Calculated properties

## Ag$_3$Pt (space group #221)
GGA-PBEsol results
formation enthalpy: 0.01 eV/atom

## Al$_3$NiTa$_2$ (space group #166)
MS-B86bl results
formation enthalpy: -0.45 eV/atom

## CuEuGe$_3$ (space group #107)
GGA-PBEsol results
formation enthalpy: -0.44 eV/atom

## Pd2AuSbSn (space group P3m1)
r2SCAN-L results
formation enthalpy: -0.25 eV/atom

## Cu$_2$ZnBaP$_2$ (space group #164)
PET-OMat-S (machine-learned potential) results
formation enthalpy: -0.40 eV/atom

## PtNiCo$_2$Ca$_4$N$_4$ (space group #69)
GGA-PBEsol results
formation enthalpy: -0.72 eV/atom

## Ca2C (space group Fm-3m)
RPA@r2SCAN results
formation enthalpy: 0.27 eV/atom

## Sn$_3$Si$_4$C$_3$ (space group #160)
r2SCAN+SOC results
formation enthalpy: 0.60 eV/atom

## scandium(III) selenide (space group #70)
vdW-DF3-opt2 results
remark: doubtful: it includes the strain energy of another functional's geometry
formation enthalpy: -1.76 eV/atom

## InMg$_4$AgLa (space group #123)
PET-OMAD-S (machine-learned potential) results
formation enthalpy: -0.21 eV/atom

## SiSe2 (space group P41212)
SCAN results
remark: doubtful: it includes the strain energy of another functional's geometry
formation enthalpy: -0.10 eV/atom
lab value: SiSe2 (Ibam): formation enthalpy = -180 kJ/mol (298 K, thermochemical tables)

## TiZrHfTeO$_5$ (space group #1)
rVV10 results
formation enthalpy: -2.83 eV/atom

## ordered Mg$_{0.75}$Zn$_{0.25}$Se$_{0.25}$Te$_{0.75}$ (space group #6)
r²SCAN results
formation enthalpy: -1.00 eV/atom

## Sr2OS (space group R-3m)
HSE results
remark: doubtful: two programs disagree under PBEsol
formation enthalpy: -2.44 eV/atom

## GaAsO$_3$ (space group #160)
GGA-PBEsol results
formation enthalpy: -1.54 eV/atom

## SnPdNi$_2$ (space group #123)
HSE results
remark: doubtful: it includes the strain energy of another functional's geometry
formation enthalpy: -0.30 eV/atom